Formula  Space group  Case  experiment  Functional  Remark  Result
ZrScGe2As2  P4mm  -  -  WC  -  calculated band gap Eg 0.00 eV
YHfRuAg  P4mm  -  -  r²SCAN+SOC  -  DOS within ~0.2 eV of EF 0.637 states/eV per atom; ⟨vF⟩ 4.188 10⁵ m/s
Pt2HfS6  C2/m  -  -  r²SCAN+D3(BJ)  -  calculated band gap Eg 1.21 eV
RuNi  P4/mmm  lattice fixed to that of NiPt  -  PET-OMat-S (machine-learned potential)  -  lowest q = 0 optical phonon frequency ν_opt (minus sign if imaginary) 153.9 cm⁻¹
Zn2MgO3  P3m1  +3% (0001) biaxial strain  Zn2MgO3 (alloy, P63mc): band gap 3.99 eV (film, optical transmission)  rSCAN  -  calculated direct band gap 1.730 eV
Mo2V  Cmcm  -  -  MS-PBEl  -  DOS within ~0.2 eV of EF 0.549 states/eV per atom
TlKS  P3m1  -  -  PBEsol+D3(BJ)  -  average volume per atom 29.4 A^3/atom
Zn2LaMg2  I4/mmm  -3% biaxial strain parallel to (110), zero out-of-plane strain  -  PBEsol  without LO-TO splitting  highest-frequency Γ mode without LO–TO splitting 304 cm⁻¹
NiMg5  P4/mmm  -  -  LDA  -  DOS within ~0.2 eV of EF 0.442 states/eV per atom
B2 CuPd  Pm-3m  -  formation enthalpy -25.3 kJ/mol  LDA  -  enthalpy of formation -0.11 eV atom⁻¹
Ti2O  P42/mnm  lattice fixed to that of Zr2O  -  r2SCAN  -  DOS within ~0.2 eV of EF 0.893 states/eV per atom; free-carrier plasma energy averaged over all directions 3.043 eV; intraband plasma frequency ωp (E ∥ ab) 2.946 eV; free-carrier plasma energy in the c direction 3.228 eV; directionally averaged resistivity–mean free path product 14.86 10⁻¹⁶ Ω m²; resistivity–mean free path product in the basal plane 15.39 10⁻¹⁶ Ω m²
AlHgSBr  P3m1  -  -  SOGGA  -  average electronic part of the relative permittivity 6.179; direction-averaged n(0) 2.486
Ga2In3P4Sb  Cm  [100], [010] shear strain component = +0.75%  -  r²SCANh  -  calculated band gap Eg 1.34 eV
CoCu2Sr2O2S2  I4/mmm  -  volume 15.68 Å³/atom (diffraction)  vdW-DF  -  average volume per atom 16.8 A^3/atom
SnSi5  Imm2  -3% strain applied along the [001] axis  -  r2SCAN  -  calculated band gap Eg 0.33 eV
ScNbO4  F-43m  -  -  SevenNet-0+D3(BJ) (machine-learned potential)  without LO-TO splitting  highest-frequency Γ mode without LO–TO splitting 967 cm⁻¹
MgCd2S2Te  P3m1  -  -  r2SCAN  without LO-TO splitting  highest-frequency Γ mode without LO–TO splitting 303 cm⁻¹
VFeP  P63/mmc  -  -  HSE06  -  DOS within ~0.2 eV of EF 0.458 states/eV per atom
PdKCsICl3  Pm  -  -  HSE06  -  highest Gamma-point phonon wavenumber of the calculated cell 319.9 cm⁻¹; formation energy referenced to the Pmmm phases of CsKPdCl4 and CsKPdI4 4.923 meV/atom
Ga2Al3P3Bi2  Imm2  -  -  r2SCAN  -  crystallographic density Dx 4.970 g/cm3; mean nearest-neighbor separation 2.447 Å; cell parameter a 4.100 Å; unit-cell parameter b 20.49 Å; lattice parameter c 5.815 Å; mean bond length between the Bi site and its 4 nearest neighbours 2.684 Å
AgNaTe  P63/mmc  -  -  PBEsol  -  lowest q = 0 optical phonon frequency ν_opt (minus sign if imaginary) -39.56 cm⁻¹
Ag2SrBaGe6  Amm2  -  -  HSE06  -  calculated band gap Eg 0.00 eV
CsBiS2  R3m  -  -  vdW-DF2  -  CBM effective mass 0.24 m_0
AlGaMgSeS2Te  P1  -  -  vdW-DF3-opt2  -  enthalpy of formation -0.92 eV atom⁻¹
RhMo4  R-3m  -  -  PBEsol  -  DOS within ~0.2 eV of EF 1.051 states/eV per atom; G_VRH 98.82 GPa; Young's modulus (Voigt–Reuss–Hill average) 264.4 GPa; elastic stiffness c11 411.1 GPa; elastic stiffness c12 241.2 GPa; elastic stiffness c13 170.4 GPa
TiVCN  I41md  -  -  HSE06  doubtful: it includes the strain energy of another functional's geometry  enthalpy of formation -1.13 eV atom⁻¹
Cr3Si-type RhNb3  -  +1.5% biaxial strain parallel to (001), zero out-of-plane strain  -  PET-MAD-S 1.6 (machine-learned potential)  -  E(ε) − E(0) 10.54 meV/atom; mean biaxial stress (tension positive) 6.359 GPa
WTaSe2Te2  P3m1  -1% (0001) biaxial strain  -  rVV10  -  average volume per atom 24.4 A^3/atom
Co4NbSc  F-43m  -  -  r²SCAN+rVV10  -  DOS within ~0.2 eV of EF 1.232 states/eV per atom
OsBa2O6  P-3m1  -  -  PBEsol  without LO-TO splitting  highest-frequency Γ mode without LO–TO splitting 794 cm⁻¹
Al2Mn  P4/mmm  -  -  r2SCAN  -  DOS within ~0.2 eV of EF 0.435 states/eV per atom; ⟨vF⟩ 5.136 10⁵ m/s; spin polarization near EF -24.54 %; largest atomic spin magnetic moment 2.267 μ_B
ZnHOF  R3m  starting from the R3m structure  -  r2SCAN  -  static dielectric constant κ 6.9